DFT results

## Ge2BiGaS5 in P3m1
r²SCAN+rVV10 results
volume: 21.0 Å³ per atom

## TaNbO5 in C2/m, #12, pressure: 1.5 GPa
DFT (PBEsol) results
first-shell O bond distance (max.): 2.159 Å
ΔV/V0: -0.679 %

## zinc-blende Si0.5Sn0.5
GFN1-xTB (tight binding) results
volume: 27.5 Å³ per atom

## TiPt3Si4 in Pm, #6, +3% (001) biaxial strain, out-of-plane dimension fixed
PET-MAD-S 1.6 (machine-learned potential) results
energy difference ΔE with respect to the unstrained lattice: 26.16 meV per atom
mean in-plane normal stress in the tension-positive convention: 8.498 GPa

## body-centered tetragonal In, pressure: 4 GPa
PBE+D4 results
remark: doubtful: it relaxed to a cell whose proportions differ from the given one's by over 8%
electronic DOS in a window of about ±0.2 eV centered on the Fermi energy: 0.416 states/eV per atom
mean Fermi velocity ⟨vF⟩: 15.82 10⁵ m/s
directionally averaged bare plasma frequency: 11.13 eV
unscreened plasma energy in the basal plane: 10.94 eV
Drude plasma frequency for light polarized along c: 11.51 eV
direction-averaged ρλ: 6.665 10⁻¹⁶ Ω m²
measured: In (I4/mmm) at ambient pressure: plasma energy 10.9 eV (unrestricted Drude plus two-Lorentz fit)

## PbTiO2Te in Pmm2, #25
DFT-LDA results
electronic DOS in a window of about ±0.2 eV centered on the Fermi energy: 0.111 states/eV per atom

## spinel CoCr2O4, under biaxial strain of -0.8% in the (001) plane
DFT (PBEsol) results
volume: 10.2 Å³ per atom
measured: unstrained CoCr2O4 (Fd-3m): volume 10.34 Å³/atom (diffraction)

## HfSnS2Te2, sheet, +3% uniaxial strain in its plane, at right angles to a shortest lattice vector, other dimensions held
DFT (PBEsol) results
avg. NN distance rNN: 2.646 Å
z_max − z_min of the atomic positions: 3.224 Å
shortest center-to-vertex distance in the Te coordination polyhedron: 2.911 Å
first-shell Te bond distance (max.): 2.978 Å

## Ge2SiC in P3m1, #156, pressure: 4 GPa
r2SCAN meta-GGA results
ΔV/V0: -4.131 %

## In3GaSe3S in P3m1, -1.6% biaxial strain in the (0001) plane
PET-OMAD-S+D3(BJ) (machine-learned potential) results
volume: 24.9 Å³ per atom

## NaTlSb2S4 in C2/m, #12
PET-OMAD-S (machine-learned potential) results
volume: 23.9 Å³ per atom

## Sn4C9Si3 in P3m1, #156, pressure: 2 GPa
rVV10 results
lattice parameter along the a axis: 2.975 Å
c-axis lattice parameter: 27.11 Å
mass per unit volume: 5.331 g/cm3
avg. NN distance rNN: 1.876 Å
shortest center-to-vertex distance in the C coordination polyhedron: 1.545 Å
first-shell C bond distance (max.): 2.213 Å

## Ta2NbN3 in Amm2, #38
r²SCAN+rVV10+SOC results
remark: doubtful
electronic DOS in a window of about ±0.2 eV centered on the Fermi energy: 0.026 states/eV per atom

## Hf3Se4Te2 in P-3m1, #164
DFT (PBEsol) results
electronic DOS in a window of about ±0.2 eV centered on the Fermi energy: 0.216 states/eV per atom

## YNbCoNi in Amm2, #38, pressure: 6 GPa
DFT (PBEsol) results
electronic DOS in a window of about ±0.2 eV centered on the Fermi energy: 0.752 states/eV per atom
mean Fermi velocity ⟨vF⟩: 3.093 10⁵ m/s

## HfVRe in Imma, +3% shear strain between [001] and [100]
DFT (PBEsol) results
electronic DOS in a window of about ±0.2 eV centered on the Fermi energy: 0.512 states/eV per atom
energy difference ΔE with respect to the unstrained lattice: 4.835 meV per atom
tangential stress: 3.183 GPa

## ordered Zr0.25Ti0.75O2 in P-4m2, #115
DFT (PBE) results
remark: without LO-TO splitting
highest Γ-point phonon frequency: 662 cm^-1

## Al2NP in P-4m2, #115
r²SCAN+SOC results
theoretical bandgap energy: 0.00 eV

## Ni3Fe in R-3m, #166, uniaxially strained by -3.6% along [0001]
PET-OMat-S (machine-learned potential) results
energy difference ΔE with respect to the unstrained lattice: 11.99 meV per atom
σ (uniaxial, tension positive): -9.877 GPa

## AuBiH4 in Cmmm, #65
revTPSS results
remark: doubtful: it includes the strain energy of another functional's geometry
formation enthalpy: 0.58 eV per atom

## ordered Cd0.25Zn0.75O in Cm, #8, under biaxial strain of +1.2% in the (001) plane
PBEsol+D3 results
energy difference ΔE with respect to the unstrained lattice: 1.384 meV per atom
mean in-plane normal stress in the tension-positive convention: 1.307 GPa

## Ni4Mg3Si3 in Pm, #6, in the Ni4Cd3Si3 lattice
DFT (PBEsol) results
avg. NN distance rNN: 2.390 Å
average of the 11 shortest interatomic distances from the Mg site: 2.796 Å

## Zr2S3Se, sheet, -0.8% biaxial strain in its plane
GFN1-xTB (tight binding) results
theoretical bandgap energy: 0.81 eV

## beta-GeTe
MACE-MPA-0 (machine-learned potential) results
bulk modulus: 49 GPa
measured: GeTe (R3m): bulk modulus 49.9 GPa

## Rb3NiGe2O7 in C2/c, #15
PBE+U results
volume: 19.0 Å³ per atom

## ordered Cs0.5Rb0.5W2N6 in F-43m, #216
DFT (PBEsol) results
formation enthalpy: 0.46 eV per atom

## RbBe2BO3F2 in R32, #155, under biaxial strain of -3.6% in the (0001) plane
DFT (PBEsol) results
volume: 12.2 Å³ per atom
measured: unstrained RbBe2BO3F2 (R32): volume 12.53 Å³/atom (293 K, diffraction)

## CuSnO2 in P4mm, #99
optB88-vdW results
bulk modulus: 41 GPa

## Au3Ag3Sn2 in Pmm2, #25, pressure: 10 GPa
WC results
electronic DOS in a window of about ±0.2 eV centered on the Fermi energy: 0.304 states/eV per atom

## Sr2RuNbO6 in P4/mmm, #123, under biaxial strain of -4.5% in the (001) plane
SCAN results
remark: doubtful
electronic DOS in a window of about ±0.2 eV centered on the Fermi energy: 0.142 states/eV per atom
spin polarisation of the electronic states near the Fermi level: -77.30 %
max. atomic spin moment ms: 0.869 μ_B

## RuRh2CoAl4 in P4mm, #99, under biaxial strain of -1.5% in the (001) plane
WC results
theoretical bandgap energy: 0.00 eV

## Na3Cl2I in P-6m2, #187
optB88-vdW results
mh* (harmonic average over directions): 0.695 m_0